Crystal, Space group, Case, Theory, Remark, Result, observed
Hf2Ru, "P-3m1, No. 164", -, r²SCAN-L, -, average volume per atom 18 Å3/atom, -
GdAuSTe, "R-3m, No. 166", -, rVV10, -, C13 24.74 GPa; C33 49.10 GPa; C44 5.31 GPa; max. atomic spin moment ms 6.909 μB; Poisson's ratio (Voigt–Reuss–Hill average) 0.409, -
InGa2AlAsSb3, "Cm, No. 8", -, TASK, -, calculated energy gap 1.0 eV, -
Ti2Ni2GeSi, "R3m, No. 160", on the lattice of Ti2Pt2GeSi, DFT-r2SCAN, -, calculated minimum direct band gap 1.058 eV, -
V2Ni3Pd, "Pmm2, No. 25", -, OFR2, -, density of states N(E) averaged over approximately EF ± 0.4 eV 0.845 states/eV per atom, -
CsRbLa2O4, "P-6m2, No. 187", -, DFT-PBEsol, -, lowest optical phonon frequency at Γ (imaginary shown as negative) 34.76 1/cm; ε∞ (isotropic average) 4.052; directionally averaged long-wavelength refractive index 2.013; birefringence (ne − no) -0.122, -
PdMgF6, "R-3, No. 148", -, GW (G₀W₀@r²SCAN), -, calculated energy gap 5.5 eV, -
YPd2Al, "P63/mmc, No. 194", -, WC, -, density of states N(E) averaged over approximately EF ± 0.2 eV 0.566 states/eV per atom, -
MnRu, "Pmma, No. 51", -, DFT-HSE06, -, average volume per atom 12 Å3/atom, -
Sr3CaLi2, "P4/mmm, No. 123", on the lattice of Sr3CaZn2, DFT-PBEsol, -, phonon contribution to the basal-plane electrical resistivity at room temperature 25.28 μΩ-cm; c-axis electron-phonon resistivity at room temperature 35.13 μΩ-cm; λ 0.274; 300 K electron mean free path 7.647 nm, -
ScSeF, "C2/m, No. 12", +2.25% biaxial strain in the (001) plane, GW (G₀W₀@r²SCAN), -, calculated energy gap 3.4 eV, -
BaMgO2, Pmma, -, B1WC, doubtful: it includes the strain energy of another functional's geometry, "E_mix (ref. BaO and MgO, both P63/mmc) 529.2 meV/atom", -
Cs3CuF6, "P-1, No. 2", at 2 GPa, DFT-HSE06, -, magnetic moment 0.2 μ_B/atom, -
LaZnInGa2, Imm2, -, DFT-PBEsol, -, average volume per atom 21 Å3/atom, -
YbMg2Sb2, "P-3m1, No. 164", -, DFT-r2SCAN, -, average volume per atom 28 Å3/atom, volume 28.24 Å³/atom (diffraction)
Al4P2AsSb, P3m1, -, DFT-HSE06, -, calculated energy gap 1.1 eV, -
Si2CGe, "P-4m2, No. 115", -1.5% uniaxial strain along [100], SCAN+rVV10, -, calculated energy gap 0.0 eV, -
HfRuIrTl, "F-43m, No. 216", on the lattice of HfRuIrAl, DFT (LDA), -, density of states N(E) averaged over approximately EF ± 0.2 eV 0.123 states/eV per atom, -
Cs2NaLuI6, "Fm-3m, No. 225", -, DFT-HSE06, -, ΔHf -1.7 eV atom⁻¹, -
Sc3PdGa3Ge2, "P-62m, No. 189", -, SevenNet-0 (machine-learned potential), -, C44 27.83 GPa; Poisson's ratio (Voigt–Reuss–Hill average) 0.383; polycrystalline longitudinal elastic wave velocity vl 4.398 km s⁻¹; transverse wave speed cT in a polycrystalline solid 1.914 km s⁻¹; Debye temperature ΘD from the average sound velocity 247.2 K, -
KRbLaYTeS3, "Pm, No. 6", -, DFT-PBEsol, doubtful, electron effective mass m* 0.55 mₑ, -
BeZn5SSe5, "Pm, No. 6", at 1.5 GPa, r²SCAN+D3(BJ), -, ε∞ (isotropic average) 6.097; directionally averaged long-wavelength refractive index 2.469, -
Si3GeS4Se4, "P1, No. 1", -, DFT-PBEsol, -, electron effective mass m* 0.77 mₑ, -
RhMn, Pm-3m, -, AM05, -, average volume per atom 13 Å3/atom, volume 14.20 Å³/atom (diffraction)